{"compound": "Zr2WVO8", "space_group": "Cmmm", "method": "r²SCAN", "first-shell V bond distance (max.) [angstrom]": 2.154}
{"compound": "CrFeHgZn intermetallic", "space_group": "P4mm", "system": "at 8 GPa", "method": "RPBE", "remark": "not the ground state", "atomic volume [Å3/atom]": 15.0}
{"compound": "rocksalt hafnium nitride", "space_group": "Fm-3m", "method": "optB88-vdW", "K0 [GPa]": 276, "measured": "bulk modulus = 260 GPa"}
{"compound": "CdNiSeTe", "space_group": "R3m", "method": "PET-OMat-S (machine-learned potential)", "formation enthalpy [eV/atom]": -0.15}